GGA-PBEsol gives K4SSe [P4/mmm] (remark: without LO-TO splitting) an ω_max(Γ) of 170 1/cm.
r2SCAN meta-GGA gives zinc oxide (ZnO) (remark: without LO-TO splitting) an ω_max(Γ) of 544 1/cm. Experimentally, it has a highest zone-centre phonon of 551.7 cm⁻¹ (single crystal, 10 K, inelastic neutron scattering).
GGA-PBEsol predicts that Al2NP [R3m] (remark: without LO-TO splitting) has an ω_max(Γ) of 640 1/cm.
r2SCAN meta-GGA gives calcium magnesium selenide (CaMg5Se6) [No. 12] (ε_biax = +1% in the (100) plane) (remark: without LO-TO splitting) an ω_max(Γ) of 314 1/cm.
WC predicts that platinum germanide (PtGe2) [No. 225] (remark: without LO-TO splitting) has an ω_max(Γ) of 170 1/cm.
r2SCAN meta-GGA gives pyrite PdSe2 (P = 16 GPa) (remark: without LO-TO splitting) an ω_max(Γ) of 233 1/cm. Measurements on PdSe2 (orthorhombic puckered pentagonal layered, Pbca) at ambient pressure find a highest zone-centre phonon of 271.5 cm⁻¹ (300 K, Raman).
MACE-MPA-0+D3(BJ) (machine-learned potential) gives sodium iridium telluride (NaIrTe2) [No. 194] (remark: without LO-TO splitting) an ω_max(Γ) of 169 1/cm.
GGA-PBEsol gives PdTe2 [P-3m1] (remark: without LO-TO splitting) an ω_max(Γ) of 185 1/cm.
PET-OMAD-S (machine-learned potential) gives the Zr-Hf-In compound Zr2HfIn3 [No. 123] (remark: without LO-TO splitting) an ω_max(Γ) of 192 1/cm.
r2SCAN meta-GGA predicts that α-V2O5 [No. 59] (ε_biax = -3% in the (100) plane) (remark: without LO-TO splitting) has an ω_max(Γ) of 1052 1/cm. In the lab, unstrained V2O5 (layered V2O5 (PDF 41-1426), Pmmn) shows a highest zone-centre phonon of 996 cm⁻¹ (powder, operando Raman spectroscopy).
r2SCAN meta-GGA predicts that FeSi-type PtAl (under biaxial strain of +1.6% in the (111) plane, other dimensions fixed) (remark: without LO-TO splitting) has an ω_max(Γ) of 322 1/cm.
PET-OMAD-S+D3(BJ) (machine-learned potential) predicts that mercury telluride (HgTe) [No. 216] (+1% axial strain in the [111] direction) (remark: without LO-TO splitting) has an ω_max(Γ) of 120 1/cm. Experiment gives HgTe (zinc blende, F-43m) a highest zone-centre phonon of 116 cm⁻¹ (film, 1.5 K, resonant Raman scattering).
DFT-LDA gives L12 Fe3Ge (remark: without LO-TO splitting) an ω_max(Γ) of 289 1/cm.
PET-OMAD-S (machine-learned potential) predicts that the Zr-Ta-Ir-Rh compound Zr6Ta3Ir2Rh [No. 65] (remark: without LO-TO splitting) has an ω_max(Γ) of 209 1/cm.
GGA-PBEsol predicts that beta-Lu2Si2O7 (remark: without LO-TO splitting) has an ω_max(Γ) of 1080 1/cm.
GGA-PBEsol gives CaTiF6 [Fm-3m] (remark: without LO-TO splitting) an ω_max(Γ) of 642 1/cm.
GGA-PBEsol predicts that alpha-CdP2 (ε_biax = -2.4% in the (001) plane) (remark: without LO-TO splitting) has an ω_max(Γ) of 467 1/cm. Experiment gives unstrained CdP2 (P43212) a highest zone-centre phonon of 465.7 cm⁻¹ (single crystal, infrared reflectance).
GGA-PBEsol gives Hf3SiO8 [No. 215] (remark: without LO-TO splitting) an ω_max(Γ) of 806 1/cm.
GGA-PBEsol predicts that the W-Mo-Sn compound WMoSn [No. 139] (P = 4.5 GPa) (remark: without LO-TO splitting) has an ω_max(Γ) of 265 1/cm.
GGA-PBEsol gives the Pd-Cu-Ga compound PdCuGa2 [No. 225] (remark: without LO-TO splitting) an ω_max(Γ) of 163 1/cm.
PET-OMat-S (machine-learned potential) predicts that In4GaSb5 [I-4] (remark: without LO-TO splitting) has an ω_max(Γ) of 185 1/cm.
GGA-PBEsol predicts that indium gallium phosphide (InGa2P3) [No. 119] (ε_biax = +2.4% in the (001) plane) (remark: without LO-TO splitting) has an ω_max(Γ) of 343 1/cm.
HSE06 hybrid DFT gives Cs2MoOF5 [No. 107] (ε_biax = -1.2% in the (001) plane) (remark: without LO-TO splitting) an ω_max(Γ) of 988 1/cm.
GGA-PBEsol gives beryllium cadmium zinc sulfide (BeCdZn2S4) [No. 160] (remark: without LO-TO splitting) an ω_max(Γ) of 597 1/cm.
SevenNet-l3i5 (machine-learned potential) gives indium gallium aluminum phosphide (In3Ga3AlP7) [No. 160] (remark: without LO-TO splitting) an ω_max(Γ) of 397 1/cm.
r2SCAN meta-GGA gives scandium oxide (Sc6O) [No. 162] (P = 2 GPa) (remark: without LO-TO splitting) an ω_max(Γ) of 376 1/cm.
r2SCAN meta-GGA gives K3Na6As2P [No. 71] (ε_biax = -3% in the (010) plane) (remark: without LO-TO splitting) an ω_max(Γ) of 213 1/cm.
optB88-vdW predicts that gamma TiAl (uniaxial [001] strain of -3%, laterally clamped) (remark: without LO-TO splitting) has an ω_max(Γ) of 329 1/cm.
MACE-MPA-0 (machine-learned potential) predicts that the Li-Rh-Ni-In compound LiRhNiIn [No. 216] (remark: without LO-TO splitting) has an ω_max(Γ) of 342 1/cm.
PET-OMat-S (machine-learned potential) predicts that indium gallium aluminum antimonide (InGa3AlSb5) [No. 160] (ε_biax = -1% in the (0001) plane) (remark: without LO-TO splitting) has an ω_max(Γ) of 312 1/cm.
r²SCAN+D3(BJ) gives Cu2SiO3 [No. 36] (under biaxial strain of +1.6% in the (100) plane, other dimensions fixed) (remark: without LO-TO splitting) an ω_max(Γ) of 1113 1/cm.
DFT-LDA predicts that barium magnesium oxide (Ba3MgO) [No. 221] (remark: without LO-TO splitting) has an ω_max(Γ) of 155 1/cm.